DFT results

Sn3CdS4 in Pm-3m, #221, (001)-plane biaxial strain: -2.4% | revTPSS | D(E) averaged from about 0.2 eV below to about 0.2 eV above E_F: 0.149 states/eV per atom
Li2RaPbSe4 in I-42m, #121 | DFT-PBEsol | hole eff. mass (directional harmonic avg.): 0.722 m₀ | Voigt–Reuss–Hill shear modulus: 15.25 GPa | E_VRH: 39.59 GPa | stiffness matrix element C11: 57.26 GPa | stiffness matrix element C12: 29.09 GPa
SnO2, two-dimensional crystal | optB88-vdW | hole eff. mass (directional harmonic avg.): 3.797 m₀ | in-plane ⟨Y_2D⟩: 109.7 N/m
Na2CdSTe in P3m1 | BEEF-vdW | incompressibility: 26 GPa
NbW2S8 in P-3m1, #164 | r2SCAN+D3(BJ) | D(E) averaged from about 0.4 eV below to about 0.4 eV above E_F: 0.335 states/eV per atom
MgCd2Zn2O5 in I-4m2, -1.6% biaxial strain in the (001) plane | DFT-r2SCAN | volume: 13.4 A^3/atom
ramsdellite-type TiO2, -1.2% [001] uniaxial strain | PET-OMat-S (machine-learned potential) | volume: 11.7 A^3/atom [observed: unstrained TiO2 (Pnma): volume 11.43 Å³/atom (diffraction)]
CsK2Cr3Te6 in C2/m, #12, ferromagnetic (100) sheets with alternating magnetization | DFT-PBEsol | maximum atom-resolved spin moment: 2.779 μ_B | ΔE vs. ferromagnetic start: 84.31 meV per Cr atom
Na3Mn2SbO6 in C2/m, #12 | rMS-RPBEl (remark: doubtful: it includes the strain energy of another functional's geometry) | E_form: -1.54 eV/atom
bcc Ar in Im-3m | rVV10 (remark: doubtful) | hole eff. mass (directional harmonic avg.): 2.324 m₀
V2Ir in I4/mmm | DFT (LDA) | stiffness matrix element C13: 200.9 GPa | stiffness matrix element C33: 454.1 GPa | stiffness matrix element C44: 98.44 GPa | Poisson's ratio (Voigt–Reuss–Hill average): 0.345 | longitudinal sound velocity v_l (polycrystalline): 5.725 km s⁻¹ | isotropic aggregate V_S: 2.784 km s⁻¹
VMoSi3C5 in P3m1, #156, in the unit cell of TaMoSi3C5 | DFT-PBEsol | D(E) averaged from about 0.2 eV below to about 0.2 eV above E_F: 0.308 states/eV per atom
MgB2GeO6 in R-3, #148, under 4 GPa | DFT (LDA) | theoretical bandgap: 4.59 eV
Co2WSi3 in P-4m2, #115, (001)-plane biaxial strain: +0.8% | DFT-HSE06 | theoretical E_g (direct): 0.982 eV | ΔE vs. the undeformed cell: 1.976 meV/atom | mean in-plane stress (negative in compression): 3.137 GPa
CuTaF6 in P42/mcm | PET-MAD-S 1.6 (machine-learned potential) | Voigt–Reuss–Hill shear modulus: 10.41 GPa | E_VRH: 29.36 GPa | stiffness matrix element C11: 80.54 GPa | stiffness matrix element C12: 46.62 GPa | stiffness matrix element C13: 40.87 GPa | stiffness matrix element C33: 74.70 GPa
Mn5Ni in Amm2, #38, +1% [010] uniaxial strain | optB88-vdW | theoretical bandgap: 0.00 eV